Calculated properties

HSEsol run on orthorhombic Ga3Hf (space group Fmmm) finished: density of states within about 0.4 eV of the Fermi level = 0.216 states/eV per atom
HSE06 run on L12 Rh3V finished: density of states within about 0.4 eV of the Fermi level = 0.425 states/eV per atom
PBEsol run on rhombohedral Zn2SbNi3O8 (space group R-3m), Ga at the Zn position, site fraction 1/4 (remark: not the ground state) finished: density of states within about 0.4 eV of the Fermi level = 0.262 states/eV per atom, spin polarisation near the Fermi level = 46.70 %, net spin moment of the cell = 11 μB, largest spin moment on one atom = 1.438 μB
WC run on trigonal WNbSi3C5 (space group P3m1), P at the C position (site 4 of 5), site fraction 1/20 finished: density of states within about 0.4 eV of the Fermi level = 0.346 states/eV per atom
r2SCAN+SOC run on monoclinic Al2In3N3As2 (space group Cm), neutral Li interstitial, 30-atom simulation cell finished: density of states within about 0.4 eV of the Fermi level = 0.099 states/eV per atom
PBEsol run on cubic Rh4ScMg (space group F-43m), neutral H interstitial, 24-atom simulation cell finished: density of states within about 0.4 eV of the Fermi level = 0.758 states/eV per atom
LDA run on orthorhombic Zn3Pt3Sc2Zr (space group Amm2) finished: density of states within about 0.4 eV of the Fermi level = 0.671 states/eV per atom, energy of mixing from ScPtZn and ZrPtZn in the P-62m structure = 3.223 meV/atom
PBEsol+SOC run on ZrFeNiSi2 (space group I-4m2) finished: density of states within about 0.4 eV of the Fermi level = 0.632 states/eV per atom
optPBE-vdW run on MgY2N (space group P63/mmc), Cd substituting for Mg, 1 in 8 finished: density of states within about 0.4 eV of the Fermi level = 0.868 states/eV per atom
r2SCAN run on tetragonal GaPd2Mg (space group P4/mmm), neutral antisite Mg on the Pd sublattice, 32-atom simulation cell finished: density of states within about 0.4 eV of the Fermi level = 0.360 states/eV per atom
optB88-vdW run on Sc6PtTe2 (space group P31m) finished: density of states within about 0.4 eV of the Fermi level = 1.119 states/eV per atom
r2SCAN+SOC run on PdAu12Ag3 (space group P4/mmm), neutral Au vacancy (site 5 of 5), 32-atom cell finished: density of states within about 0.4 eV of the Fermi level = 0.302 states/eV per atom
r2SCAN run on VNiSi (space group P3m1), Ga substituting for Si (next to 4 Ni and 6 V), 1 in 12 finished: density of states within about 0.4 eV of the Fermi level = 0.568 states/eV per atom, spin polarisation near the Fermi level = -0.39 %, net spin moment of the cell = 7.584 μB, largest spin moment on one atom = 1.092 μB
r2SCAN run on orthorhombic Al13Mg3 (space group Amm2), Mn at the Mg position (next to 10 Al and 2 Mg), site fraction 1/6 finished: density of states within about 0.4 eV of the Fermi level = 0.350 states/eV per atom, spin polarisation near the Fermi level = -2.80 %, net spin moment of the cell = 3.361 μB, largest spin moment on one atom = 3.655 μB
optPBE-vdW run on orthorhombic SnIn8Ca2 (space group Cmmm) finished: density of states within about 0.4 eV of the Fermi level = 0.508 states/eV per atom
AM05 run on TaNb2AlB8 (space group P6/mmm) finished: density of states within about 0.4 eV of the Fermi level = 0.249 states/eV per atom
PBEsol run on tetragonal CoFeTi2Sb2 (space group I-42d), neutral antisite Fe on the Co sublattice, 24-atom simulation cell finished: density of states within about 0.4 eV of the Fermi level = 1.016 states/eV per atom, spin polarisation near the Fermi level = -31.75 %, net spin moment of the cell = 4.55 μB, largest spin moment on one atom = 0.875 μB
PBEsol run on TiRh3Au5 (space group Imm2) finished: density of states within about 0.4 eV of the Fermi level = 0.761 states/eV per atom, energy of mixing from TiRh8 and TiAu8 in the I4/mmm structure = 2.201 meV/atom
LAK run on CoPtSn8 (space group C222) finished: density of states within about 0.4 eV of the Fermi level = 0.362 states/eV per atom
HSE06 run on tetragonal AgMn3N (space group P-4m2) finished: density of states within about 0.4 eV of the Fermi level = 0.289 states/eV per atom, largest spin moment on one atom = 3.813 μB [lab value: AgMn3N (Pm-3m): ordered moment = 3.1 μB (for Mn, at 4.2 K)]
r2SCAN run on CrMnRh6 (space group P4/mmm), V substituting for Cr, 1 in 4 finished: density of states within about 0.4 eV of the Fermi level = 0.994 states/eV per atom, spin polarisation near the Fermi level = 26.12 %, net spin moment of the cell = 16.91 μB, largest spin moment on one atom = 3.621 μB
r2SCAN+SOC run on Cu6ZnGa (space group P-6m2), Pd substituting for Cu (site 1 of 2), 1 in 18 finished: density of states within about 0.4 eV of the Fermi level = 0.274 states/eV per atom
PBEsol run on tetragonal Ti5Te4 (space group I4/m), Co at the Ti position (7-fold site), site fraction 1/15 finished: density of states within about 0.4 eV of the Fermi level = 0.897 states/eV per atom
rMGGAC run on trigonal Fe2Si (space group P-3m1) finished: density of states within about 0.4 eV of the Fermi level = 0.701 states/eV per atom, spin polarisation near the Fermi level = -31.09 %, largest spin moment on one atom = 2.726 μB
HISS run on monoclinic Zn7Ag5La (space group C2), neutral vacancy on the Zn sublattice (next to 4 Ag, 2 La and 6 Zn), 26-atom simulation cell finished: density of states within about 0.4 eV of the Fermi level = 0.309 states/eV per atom
HSE06 run on cubic Pd7Ca (space group Fm-3m) finished: density of states within about 0.4 eV of the Fermi level = 0.836 states/eV per atom
MN15-L run on trigonal TiNb2SiC4 (space group P3m1), neutral vacancy on the C sublattice (next to 4 Nb), 32-atom simulation cell finished: density of states within about 0.4 eV of the Fermi level = 0.335 states/eV per atom
HSEsol run on Ba2Pd6AlB (space group C2/m), neutral Pd vacancy, 30-atom cell finished: density of states within about 0.4 eV of the Fermi level = 0.320 states/eV per atom
PBEsol run on Sc7Ga3N2 (space group Cmmm), neutral Ga vacancy (next to 2 Ga and 10 Sc), 24-atom cell finished: density of states within about 0.4 eV of the Fermi level = 0.623 states/eV per atom
N12 run on Ni6AlCu (space group C2/m) finished: density of states within about 0.4 eV of the Fermi level = 1.307 states/eV per atom, spin polarisation near the Fermi level = -19.98 %, largest spin moment on one atom = 0.248 μB
HSE03 run on tetragonal Sn3Ag4Ba2Ge (space group P-4m2), neutral antisite Ag on the Sn sublattice (4-fold site), 30-atom simulation cell finished: density of states within about 0.4 eV of the Fermi level = 0.430 states/eV per atom
HISS run on orthorhombic Zn2Ag2Ba (space group Fmmm) finished: density of states within about 0.4 eV of the Fermi level = 0.399 states/eV per atom